DFT results

formula, space group, case, observed, functional, remark, result
CdS, P6₃mc, at 1.5 GPa, "CdS (β, zincblende, F-43m) at ambient pressure: band gap 2.5 eV", hybrid DFT (HSE06), -, computed energy band gap 2.3 eV
rock salt ZnSe, -, +3% biaxial strain in the (001) plane, unstrained ZnSe (F-43m): volume 22.76 Å³/atom (diffraction), DFT (LDA), -, atomic volume 18 Å^3/atom
AlLiCs₂Cl₆, Fm3̄m, +2.25% biaxial strain in the (111) plane, -, DFT (r2SCAN), without LO-TO splitting, top zone-centre optical mode 323 1/cm
InScCu2O2Te2, P4mm, at 10 GPa, -, MS0, -, average DOS within approximately ±0.2 eV of the Fermi level 0.191 states/eV per atom
MgPbCdZnTe4, P2/m, -, -, DFT (PBEsol), without LO-TO splitting, top zone-centre optical mode 210 1/cm
ordered In₀.₂Ga₀.₈As₀.₂Sb₀.₈, R3m, -, -, DFT (PBEsol), "metallic, and in good metals electrons carry most of the heat; the lattice part leaves out scattering by electrons, so may be too high", "lowest zone-center optical phonon frequency (negative if imaginary) 28.27 1/cm; κl,avg (300 K) 8.761 W/(m K); phonon thermal conductivity κph in the plane normal to c at 300 K 10.10 W/(m K); mean κ_lat of the monoisotopic crystal at T = 300 K 8.859 W/(m K)"
L12 Ni3Sn, Pm-3m, +1.6% uniaxial strain along [001], -, PET-OMAD-S (machine-learned potential), without LO-TO splitting, top zone-centre optical mode 257 1/cm
Ag₄NaI₅, I4/mmm, -, -, DFT (r2SCAN), -, CBM effective mass 0.47 m0
PtPdFe₂Mn₂, P2/m, on the lattice of Mn2Fe2PdNi, -, vdW-DF-cx, -, net magnetization 2.1 Bohr magnetons per atom
PbPdPt, C2/m, -, -, DFT (r2SCAN), without LO-TO splitting, top zone-centre optical mode 147 1/cm
Ag2Bi2O2SSe, P4mm, -, -, SevenNet-0+D3(BJ) (machine-learned potential), -, Voigt–Reuss–Hill shear modulus 27.82 GPa; Young's modulus (Voigt–Reuss–Hill average) 74.57 GPa; single-crystal elastic constant C11 126.4 GPa; single-crystal elastic constant C12 82.58 GPa; single-crystal elastic constant C13 54.11 GPa; single-crystal elastic constant C33 89.31 GPa
Al₂Fe₇, P3̄m1, +3.6% biaxial strain in the (0001) plane, -, optB88-vdW, -, net magnetization 1.7 Bohr magnetons per atom
V2WB6, R-3m, -, -, hybrid DFT (HSE06), -, lowest zone-center optical phonon frequency (negative if imaginary) 210.0 1/cm
ordered Zn₀.₅Hg₀.₅C₂N₂Se₁.₅S₀.₅, P1, -, -, evGW0@r²SCAN, -, computed minimum direct band gap 4.858 eV
ZrSnNa₂Se₄, P2/m, -, -, r²SCAN0, -, computed energy band gap 0.9 eV
Ce3AlN, Pm-3m, -, -, DFT (PBEsol), -, average DOS within approximately ±0.2 eV of the Fermi level 2.017 states/eV per atom; degree of spin polarisation around EF 30.97 %; maximum atom-resolved spin moment 0.440 μ_B